Simulation summary

Q: What does HISS give for monoclinic As2SbZn (space group Cm)?
A: The density of states N(E) averaged over approximately EF ± 0.2 eV is 0.252 states/eV per atom.

Task: estimate the GGA-PBEsol result for orthorhombic Mo4TaW3 (space group Pmmm) (-0.75% biaxial strain in the (100) plane).
Answer: density of states N(E) averaged over approximately EF ± 0.2 eV 0.520 states/eV per atom and average in-plane normal stress (+ tensile, − compressive) -4.478 GPa

Task: estimate the M06-SX result for B2 AlIr (space group Pm-3m) (+1.5% biaxial strain in the (110) plane).
Answer: density of states N(E) averaged over approximately EF ± 0.2 eV 0.129 states/eV per atom, energy relative to the unstrained structure 7.529 meV per atom and average in-plane normal stress (+ tensile, − compressive) 6.707 GPa

Q: What does HSEsol give for tetragonal Au4Cu2Ga (space group I4/mmm)?
A: The density of states N(E) averaged over approximately EF ± 0.2 eV is 0.231 states/eV per atom.

Q: What does LAK give for tetragonal AgIn2Zr (space group P4/mmm)?
A: The density of states N(E) averaged over approximately EF ± 0.2 eV is 0.359 states/eV per atom and the avg. Fermi velocity vF is 6.232 10⁵ m/s.

Task: estimate the r²SCAN result for Sc4CN (space group P2/m).
Answer: density of states N(E) averaged over approximately EF ± 0.2 eV 0.730 states/eV per atom, polarization-averaged intraband plasma energy 2.875 eV and direction-averaged resistivity scaling figure of merit (ρ0λ) 16.50 10⁻¹⁶ Ω m²

Task: estimate the optB86b-vdW result for tetragonal CuFeSb (space group P4/nmm).
Answer: density of states N(E) averaged over approximately EF ± 0.2 eV 0.463 states/eV per atom, spin polarization around the Fermi energy -10.02 % and maximum local spin moment 2.384 μB
When it is measured, the ordered moment is 1.5 μB (for Fe, neutron powder diffraction).

Task: estimate the r²SCAN result for CuPt-ordered Ga2AsSb (space group R3m) (+3% biaxial strain in the (0001) plane, other dimensions held).
Answer: density of states N(E) averaged over approximately EF ± 0.2 eV 0.025 states/eV per atom, energy relative to the unstrained structure 20.18 meV per atom and average in-plane normal stress (+ tensile, − compressive) 3.883 GPa

Task: estimate the GGA-PBEsol result for rhombohedral Au5Sn (space group R32) (-0.75% uniaxial strain along [0001]).
Answer: density of states N(E) averaged over approximately EF ± 0.2 eV 0.280 states/eV per atom

Q: What does r2SCAN+rVV10 give for tetragonal AuIn2Pd (space group P4/mmm) (at 5 GPa)?
A: The density of states N(E) averaged over approximately EF ± 0.2 eV is 0.246 states/eV per atom and the avg. Fermi velocity vF is 11.30 10⁵ m/s.

Q: What does GGA-PBEsol give for tetragonal Ag3In2PdZr2 (space group P-4m2)?
A: The density of states N(E) averaged over approximately EF ± 0.2 eV is 0.270 states/eV per atom, the arithmetic mean of the Voigt and Reuss shear moduli is 31.97 GPa, the E_VRH is 88.61 GPa, the elastic stiffness coefficient c11 is 206.9 GPa, the elastic stiffness coefficient c12 is 55.94 GPa and the elastic stiffness coefficient c13 is 124.4 GPa.

Q: What does rMS-RPBEl give for orthorhombic NbPd (space group Pmma) (on the lattice of VPd)?
A: The density of states N(E) averaged over approximately EF ± 0.2 eV is 0.768 states/eV per atom and the avg. Fermi velocity vF is 4.425 10⁵ m/s.

Task: estimate the HSE result for LaScP2 (space group R-3m).
Answer: density of states N(E) averaged over approximately EF ± 0.2 eV 0.056 states/eV per atom

Q: What does BEEF-vdW give for tetragonal CuIn2Pd5 (space group I4/mmm) (remark: doubtful)?
A: The density of states N(E) averaged over approximately EF ± 0.2 eV is 0.396 states/eV per atom.

Q: What does SOGGA give for LiB (space group P63/mmc)?
A: The density of states N(E) averaged over approximately EF ± 0.2 eV is 0.162 states/eV per atom and the avg. Fermi velocity vF is 5.616 10⁵ m/s.

Q: What does HSE03 give for hexagonal ordered Zr2Se0.5S0.5 (space group P-6m2) (remark: doubtful: the average over energy may be far from the value at the Fermi level itself, and can even change the other way)?
A: The density of states N(E) averaged over approximately EF ± 0.2 eV is 0.436 states/eV per atom.

Task: estimate the SCAN result for tetragonal Sc3Sn2Zr (space group P-4m2).
Answer: density of states N(E) averaged over approximately EF ± 0.2 eV 0.774 states/eV per atom

Q: What does GGA-PBEsol give for cubic Cu3Ti (space group Fm-3m)?
A: The density of states N(E) averaged over approximately EF ± 0.2 eV is 0.755 states/eV per atom, the avg. Fermi velocity vF is 3.279 10⁵ m/s, the arithmetic mean of the Voigt and Reuss shear moduli is 43.89 GPa, the E_VRH is 120.5 GPa, the elastic stiffness coefficient c11 is 172.6 GPa and the elastic stiffness coefficient c12 is 150.6 GPa.

Task: estimate the GGA-PBEsol result for YSi2 (space group P6/mmm) (+1.6% uniaxial strain along [0001]).
Answer: density of states N(E) averaged over approximately EF ± 0.2 eV 0.578 states/eV per atom, avg. Fermi velocity vF 6.996 10⁵ m/s and uniaxial tensile stress (negative in compression) 1.806 GPa

Q: What does HSE give for Ba2NiAgAs2 (space group P-6m2)?
A: The density of states N(E) averaged over approximately EF ± 0.2 eV is 0.242 states/eV per atom.

Q: What does GGA-PBEsol give for Au3Al (space group Immm)?
A: The density of states N(E) averaged over approximately EF ± 0.2 eV is 0.228 states/eV per atom, the avg. Fermi velocity vF is 9.659 10⁵ m/s, the polarization-averaged intraband plasma energy is 6.566 eV and the direction-averaged resistivity scaling figure of merit (ρ0λ) is 12.55 10⁻¹⁶ Ω m².

Q: What does GGA-PBEsol give for orthorhombic Ag4Au3 (space group Immm) (+2.4% uniaxial strain along [010])?
A: The density of states N(E) averaged over approximately EF ± 0.2 eV is 0.242 states/eV per atom, the energy relative to the unstrained structure is 1.965 meV per atom and the uniaxial tensile stress (negative in compression) is 1.611 GPa.

Task: estimate the rev-vdW-DF2 result for Zr2SSeTe2 (space group P3m1) (-1% uniaxial strain along [11-20]).
Answer: density of states N(E) averaged over approximately EF ± 0.2 eV 0.259 states/eV per atom, energy relative to the unstrained structure 0.788 meV per atom and uniaxial tensile stress (negative in compression) -0.818 GPa

Task: estimate the rSCAN result for CuO (space group P42/mmc) (on the lattice of AgO).
Answer: density of states N(E) averaged over approximately EF ± 0.2 eV 0.614 states/eV per atom and avg. Fermi velocity vF 2.776 10⁵ m/s